Crystal  Space group  System  experiment  Functional  Remark  Result
ScW5  P2/m  -  -  DFT (r2SCAN)  -  electronic density of states near the Fermi level (within about 0.4 eV) 0.655 states/eV per atom
In3GaSbAs3  P3m1  -  -  DFT (PBEsol)  -  volume per atom 28 Å3/atom
trigonal Zn6S2Se3Te  #156  -  -  DFT (r2SCAN)  -  volume per atom 23 Å3/atom
α-BeO  -  +1% uniaxial strain along [11-20]  unstrained BeO (P63mc): volume = 6.90 Å³/atom (diffraction)  DFT (PBEsol)  -  volume per atom 7 Å3/atom
tetragonal AgNi2Y3  #123  -  -  DFT (PBEsol)  -  heat of formation -0.3 eV per atom
tetragonal Au2SrBa  #123  -  -  PET-OMat-S (machine-learned potential)  -  compression modulus 33 GPa
monoclinic LiH2N  #8  -  LiH2N (tetragonal, I-4): density = 1.18 g/cm³  hybrid DFT (HSE06)  -  D_calc 1.164 g/cm^3; mean nearest-neighbour (NN) spacing 1.270 Å; cell parameter a 5.332 Å; lattice parameter b 3.717 Å; lattice constant c 3.422 Å; β (conventional cell) 105.0 degrees
monoclinic Cd2PbRb2Se4  #12  +3% uniaxial strain along [010]  -  DFT (r2SCAN)  -  longest Cd–neighbour distance in the first coordination sphere 2.788 Å; mean transverse strain ε_trans -0.853 %
Al3P2As  Pmn21  -  -  DFT (r2SCAN)  -  lowest optical phonon frequency at Γ (imaginary shown as negative) 84.46 cm^-1; κ_l,avg (300 K) 44.53 W/mK; average lattice thermal conductivity of the isotopically pure crystal at room temperature 44.53 W/mK
trigonal Zn2MgO3  #164  -  -  DFT (r2SCAN)  -  volume per atom 10 Å3/atom
Sc5Y3N8  P4mm  -  -  optB88-vdW  doubtful: the gap is so narrow that the bands may be crossed or inverted  calculated minimum direct band gap 0.120 eV
orthorhombic ZrSbSe  #71  -  -  r²SCAN+SOC  -  electronic density of states near the Fermi level (within about 0.2 eV) 0.185 states/eV per atom
tetragonal GeS2  #122  -  -  GW (G₀W₀@PBE)  -  calculated minimum direct band gap 4.039 eV
monoclinic VNi2PO7  #8  -  -  r²SCAN+rVV10  -  net spin moment 0.4 μB per atom
tetragonal OF2  #141  at 0.5 GPa  -  DD-r²SCANH  -  calculated bandgap 11.9 eV
AlB2-type HfB2  #191  +2% uniaxial strain along [1-100], other dimensions held  -  SOGGA  -  electronic density of states near the Fermi level (within about 0.2 eV) 0.097 states/eV per atom; strain energy 7.277 meV atom⁻¹; applied uniaxial stress (σ > 0 for tension) 11.92 GPa